{"formula": "TiNb3Co4Cu2", "sg": "Amm2", "xc": "PBEsol", "atomic volume [Å3/atom]": 13.4}
{"formula": "GaCu2Mn", "sg": "Fm-3m, cubic", "xc": "SevenNet-0 (machine-learned potential)", "atomic volume [Å3/atom]": 13.2}
{"formula": "KC2N5H4O6", "sg": "P1, triclinic", "xc": "rVV10", "atomic volume [Å3/atom]": 11.3}
{"formula": "ZnLaGe2", "sg": "Cmcm, orthorhombic", "xc": "SevenNet-l3i5 (machine-learned potential)", "atomic volume [Å3/atom]": 21.6}
{"formula": "orthorhombic AgCsCl2", "xc": "PBEsol", "atomic volume [Å3/atom]": 28.5, "experimental value": "volume 29.84 Å³/atom (diffraction)"}
{"formula": "TiHf2SiGe", "sg": "Pmc2_1, orthorhombic", "xc": "r2SCAN", "atomic volume [Å3/atom]": 17.5}
{"formula": "Cs2PoCl2Br4", "sg": "I4/mmm", "xc": "PBEsol", "atomic volume [Å3/atom]": 35.4}
{"formula": "Mg10SeSTe8", "sg": "C222, orthorhombic", "xc": "r2SCAN", "atomic volume [Å3/atom]": 31.6}
{"formula": "CdMgTe2", "sg": "R3m, rhombohedral", "xc": "PBEsol", "atomic volume [Å3/atom]": 33.8}
{"formula": "V4Al5", "sg": "I4/mmm", "xc": "PBEsol", "atomic volume [Å3/atom]": 14.1}
{"formula": "Pt2ZrSe4Te2", "sg": "Cm, monoclinic", "xc": "r²SCAN+D3(BJ)", "atomic volume [Å3/atom]": 24.4}
{"formula": "Al2ScSi", "sg": "I-4m2, tetragonal", "xc": "r²SCAN+D3(BJ)", "atomic volume [Å3/atom]": 16.1}
{"formula": "AgPdO2", "sg": "P2/m, monoclinic", "xc": "LDA", "atomic volume [Å3/atom]": 12.6}
{"formula": "FeCo3B4", "sg": "Cm", "xc": "PBEsol", "atomic volume [Å3/atom]": 7.6}
{"formula": "Cd2Ge2P3As", "sg": "C2, monoclinic", "xc": "PET-MAD-S 1.6 (machine-learned potential)", "atomic volume [Å3/atom]": 23.1}
{"formula": "Sb4As2SeS2", "sg": "C2/m, monoclinic", "xc": "SevenNet-l3i5 (machine-learned potential)", "remark": "doubtful: it relaxed to a cell whose proportions differ from the given one's by over 8%", "atomic volume [Å3/atom]": 29.7}
{"formula": "Cu2Tl2GeTe4", "sg": "Fmm2, orthorhombic", "xc": "r2SCAN", "atomic volume [Å3/atom]": 28.2}
{"formula": "Ta2Se3", "sg": "P21/m", "xc": "r2SCAN", "atomic volume [Å3/atom]": 20.3}
{"formula": "Rb2Cu2HfTe4", "sg": "C2/m", "xc": "PET-OMat-S (machine-learned potential)", "atomic volume [Å3/atom]": 30.3}
{"formula": "NiCu2V", "sg": "I-4m2, tetragonal", "xc": "SevenNet-l3i5 (machine-learned potential)", "atomic volume [Å3/atom]": 11.8}
{"formula": "AuCs3O", "sg": "P6_3/mmc, hexagonal", "xc": "r2SCAN", "atomic volume [Å3/atom]": 38.0, "experimental value": "volume 37.49 Å³/atom (diffraction)"}
{"formula": "Cs2SbOF5", "sg": "I4mm, tetragonal", "xc": "r2SCAN", "atomic volume [Å3/atom]": 21.8}
{"formula": "ZnCu2GeTe2Se2", "sg": "Fmm2, orthorhombic", "xc": "r2SCAN", "atomic volume [Å3/atom]": 24.5}
{"formula": "Sr2Ca2SnPb3Te8", "sg": "C2/m", "xc": "PET-OMAD-S (machine-learned potential)", "atomic volume [Å3/atom]": 33.7}
{"formula": "Pd2Pt5Ni3Ru2", "sg": "Imm2, orthorhombic", "xc": "PET-OMat-S (machine-learned potential)", "atomic volume [Å3/atom]": 14.1}
{"formula": "Ni2Co2Ta3Zr5", "sg": "Cm, monoclinic", "xc": "PBEsol", "atomic volume [Å3/atom]": 16.6}
{"formula": "GaTi3", "sg": "Pm-3m, cubic", "xc": "PET-MAD-S 1.6 (machine-learned potential)", "atomic volume [Å3/atom]": 16.2, "experimental value": "GaTi3 (P63/mmc): volume 16.54 Å³/atom (diffraction)"}
{"formula": "AlGaAg2O4", "sg": "I-4, tetragonal", "xc": "CAM-B3LYP", "atomic volume [Å3/atom]": 13.2}
{"formula": "BiCsH", "sg": "P-1, triclinic", "xc": "r2SCAN", "atomic volume [Å3/atom]": 37.3}
{"formula": "Cu6Pt5Pd3Co2", "sg": "P1, triclinic", "xc": "PBEsol", "atomic volume [Å3/atom]": 13.0}
{"formula": "rutile GeO2", "xc": "r2SCAN", "atomic volume [Å3/atom]": 9.3, "experimental value": "volume 9.26 Å³/atom (diffraction)"}
{"formula": "scheelite YLiF4", "xc": "HSE06", "atomic volume [Å3/atom]": 12.0, "experimental value": "volume 11.93 Å³/atom (diffraction)"}